DFT results

When PtTe (space group R-3m) (under uniaxial strain of +1.2% in the [1-100] direction) is calculated with r2SCAN+D3(BJ), the mean atomic volume is 22.9 Å³/atom. In experiments on unstrained PtTe (R-3m), the volume is 22.65 Å³/atom (diffraction).

We ran MN12-SX on Mg3BN3 (space group P4/mmm) (under biaxial strain of -0.8% in the (001) plane) and found that its calculated band gap is 1.43 eV.

We ran r2SCAN on TaV2Pd9 (space group P-3m1) and found that its magnetic moment per atom is 0.31 μ_B/atom.

When Ag2Ru5 (space group I4/mmm) is calculated with r2SCAN, the softest optical mode frequency at q = 0 (negative if unstable) is 70.60 1/cm.

We ran r2SCAN on Rb2LuGaBr5Cl (space group P1) and found that its ΔH_f is -1.92 eV atom⁻¹.

When In2Al4P3Sb3 (space group P3m1) is calculated with PBEsol, the ΔH_f is -0.20 eV atom⁻¹.

We ran r2SCAN on AuIn3As2Te2 (space group P-4m2) ([110], [001] shear strain component = +6.75%) and found that its softest optical mode frequency at q = 0 (negative if unstable) is 16.22 1/cm.

When Cs4RbCuO2Se (space group P4/mmm) is calculated with mBEEF, the calculated band gap is 1.14 eV.